Computed values

Zr5CuPb3 [P63/mcm], +0.5% biaxial strain in the (0001) plane
functional: DFT (PBE)
relative change in the (0001) interplanar spacing: -0.269 %

W2GeSi3 [Cmmm], at 7.5 GPa
functional: DFT (r2SCAN)
volume: 13.4 Å^3/atom

CoCu3 [P-6m2]
functional: WC
net magnetic moment μ: 0.37 μB per atom

ordered Cs0.5Li0.5PbBr3 [P4/mmm]
functional: PET-OMAD-S (machine-learned potential)
formation energy per atom: -1.17 eV/atom

Hf2TiN3 [I4/mmm], +1.5% shear strain between [110] and [001]
functional: PET-OMat-S (machine-learned potential)
total energy per atom referenced to zero strain: 0.905 meV atom⁻¹
shear stress τ: 1.714 GPa

NbSe2 [P63/mmc]
functional: GFN1-xTB (tight binding)
density of states N(E) averaged over approximately EF ± 0.2 eV: 1.460 states/eV per atom

Sc3BiO6 [R3]
functional: DFT (PBE)
electron band mass: 1.31 mₑ

CuSnAl [Fmmm]
functional: PET-MAD-S 1.6 (machine-learned potential)
Voigt–Reuss–Hill shear modulus: 26.00 GPa
VRH Young's modulus: 70.94 GPa

NaSb [P21/c]
functional: DFT (PBEsol)
hole effective mass (harmonic mean over directions): 0.586 mₑ

FeMn2Ni [P4/mmm]
functional: PET-OMat-S (machine-learned potential)
remark: not the ground state; without LO-TO splitting
top zone-centre optical mode: 274 1/cm

Ag2MnF4 [I4/mmm], on the lattice of K2MnF4
functional: DFT (PBEsol)
largest local magnetic moment (spin contribution): 4.341 μ_B

trigonal Se, -1% uniaxial strain along [11-20]
functional: PBE+D3+SOC
remark: doubtful: it relaxed to a cell whose proportions differ from the given one's by over 8%
electron band mass: 0.07 mₑ

GaAs [F-43m], on the lattice of GaP
functional: DFT-LDA
remark: without LO-TO splitting
top zone-centre optical mode: 314 1/cm
measured: unstrained GaAs (F-43m): highest zone-centre phonon 267.5 cm⁻¹ (zone-centre TO phonon)

ordered Ga0.25Al0.75Sb0.5As0.5 [R3m]
functional: PBE+D3
formation energy per atom: -0.26 eV/atom

PbSiSb2 [R3m], at 1 GPa
functional: SCAN
average Fermi velocity: 9.160 10⁵ m/s

cubic perovskite BaTiO3, -3% biaxial strain in the (001) plane
functional: MACE-MPA-0 (machine-learned potential)
total energy per atom referenced to zero strain: 25.23 meV atom⁻¹
average in-plane stress (σxx + σyy)/2 (tensile > 0): -10.91 GPa

PtNiCuAl3 [P3m1], on the lattice of CoNiCuAl3
functional: AM05
density of states N(E) averaged over approximately EF ± 0.2 eV: 0.225 states/eV per atom

TiSi2C3 [P3m1], -2.25% biaxial strain in the (0001) plane
functional: DFT-LDA
total energy per atom referenced to zero strain: 17.13 meV atom⁻¹
average in-plane stress (σxx + σyy)/2 (tensile > 0): -11.44 GPa

Na2Ti3CrO9 [C2/m]
functional: DFT (r2SCAN)
net magnetic moment μ: 0.13 μB per atom

ordered MoGe0.5Si1.5 [Aem2]
functional: DFT-LDA
density of states N(E) averaged over approximately EF ± 0.4 eV: 0.139 states/eV per atom

LaPt2GeSi [Pmm2], +3% biaxial strain in the (100) plane
functional: PET-OMat-S (machine-learned potential)
total energy per atom referenced to zero strain: 18.68 meV atom⁻¹
average in-plane stress (σxx + σyy)/2 (tensile > 0): 5.055 GPa

InAl5N6 [P31m]
functional: DFT (r2SCAN)
volume: 11.1 Å^3/atom

ordered Sn0.2Ge0.8Se0.2Te0.8 [Cm], -1% biaxial strain in the (010) plane
functional: DFT (PBEsol)
remark: doubtful: the gap is so narrow that the bands may be inverted
hole effective mass (harmonic mean over directions): 0.059 mₑ

TiFe3N [Pm-3m]
functional: MACE-MPA-0 (machine-learned potential)
Voigt–Reuss–Hill shear modulus: 82.63 GPa
VRH Young's modulus: 218.8 GPa
elastic constant C11: 311.4 GPa
elastic constant C12: 155.0 GPa
elastic constant C44: 85.71 GPa

GaAl2PAs2 [P3m1], at 3 GPa
functional: PET-OMAD-S (machine-learned potential)
volume: 21.1 Å^3/atom

CdMnCl4, nanosheet
functional: DFT (r2SCAN)
ionization potential (IP): 6.91 eV

ordered CdS0.5Se0.5 [P3m1]
functional: Stillinger-Weber (force field)
volume: 26.2 Å^3/atom

ordered Hf0.5Ti0.5NbO4 [Cmm2]
functional: MACE-MPA-0 (machine-learned potential)
lowest zone-center optical phonon frequency (negative if imaginary): 74.45 1/cm

GaBP2 [P3m1]
functional: DFT (r2SCAN)
remark: without LO-TO splitting
top zone-centre optical mode: 741 1/cm

ZrNbSi4 [Amm2], on the lattice of TiNbSi4
functional: BLYP
density of states N(E) averaged over approximately EF ± 0.2 eV: 0.391 states/eV per atom

ordered MgS0.25Se0.75 [Cc]
functional: DFT (PBEsol)
mass density: 3.019 g cm⁻³
mean distance to the closest neighbouring atom: 2.509 angstrom
a-axis lattice constant: 8.337 angstrom
cell parameter along the b axis: 14.46 angstrom
lattice parameter c: 7.878 angstrom
cell angle beta (conventional cell): 121.9 °

ordered BaZr0.5Ti0.5O3 [P4/mmm], +4.5% uniaxial strain along [001]
functional: DFT-LDA
total energy per atom referenced to zero strain: 12.87 meV atom⁻¹
σ (uniaxial, tension positive): 5.359 GPa